When brucite (Mg(OH)2) is calculated with PBE0, the bulk modulus is 45 GPa. As measured, it has a bulk modulus of 42 GPa (quasi-hydrostatic compression).

When hcp Sc (space group P63/mmc) is calculated with BLYP, the bulk modulus is 52 GPa. As measured, it has a bulk modulus of 56.6 GPa (α, close-packed hexagonal, 300 K).

We ran optB88-vdW, Reuss's bound, as under hydrostatic pressure on TiOCl (space group Pmmn) and found that its bulk modulus is 30 GPa. Experiment gives it a bulk modulus of 31 GPa (orthorhombic layered oxyhalide, ambient-pressure phase, 300 K, synchrotron x-ray powder diffraction).

When α-BeH2 (space group Ibam, No. 72) is calculated with rVV10, the bulk modulus is 26 GPa.

We ran revPBE+D3 on half-Heusler ZrNiSn and found that its bulk modulus is 134 GPa.

When AlB2-type TaB2 is calculated with r2SCAN, Reuss's bound at 300 K, the bulk modulus is 302 GPa. Experimentally, TaB2 (P6/mmm) has a bulk modulus of 336.3 GPa (AlB2-type hexagonal, powder, equation of state from high-pressure X-ray diffraction).

When CoCO3 (space group R-3c, No. 167) is calculated with r2SCAN+D4, the bulk modulus is 139 GPa. As measured, it has a bulk modulus of 125 GPa.

When orthorhombic CsPbBr3 is calculated with B3LYP, the bulk modulus is 17 GPa. Measurements on it find a bulk modulus of 15.5 GPa.

When rhodochrosite (MnCO3) (space group R-3c, No. 167) is calculated with r2SCAN, the bulk modulus is 110 GPa. In experiments on it, the bulk modulus is 107 GPa.

We ran optB88-vdW on rocksalt EuSe (space group Fm-3m, No. 225) and found that its bulk modulus is 48 GPa. In the lab, it shows a bulk modulus of 52 GPa (high-pressure compression).

We ran PBE+D3 on scheelite-type PbWO4 (remark: D3 may have made this false) and found that its bulk modulus is 63 GPa. Experiment gives PbWO4 (I41/a) a bulk modulus of 64 GPa (scheelite type, 298 K, K' fixed at 4).

When rocksalt YS (space group Fm-3m, No. 225) is calculated with B3LYP, the bulk modulus is 93 GPa. As measured, YS (Fm-3m) has a bulk modulus of 93 GPa.

When C (space group Fd-3m, No. 227) is calculated with RPBE, the bulk modulus is 419 GPa. Experiment gives it a bulk modulus of 442 GPa (diamond, isothermal).

We ran r2SCAN+rVV10 on hcp Zn (space group P63/mmc) and found that its bulk modulus is 87 GPa. In the lab, it shows a bulk modulus of 68.3 GPa (hcp, polycrystal).

When GGG (Gd3Ga5O12) is calculated with optB86b-vdW, the bulk modulus is 162 GPa. In the lab, it shows a bulk modulus of 168 GPa (garnet, single crystal, from measured elastic constants, Brillouin scattering).

We ran AM05, Reuss's bound, as under hydrostatic pressure on clinopyroxene CaFeSi2O6 and found that its bulk modulus is 106 GPa. In experiments on CaFeSi2O6 (C2/c), the bulk modulus is 117 GPa (monoclinic clinopyroxene, single crystal, 300 K, single-crystal XRD in diamond anvil cell).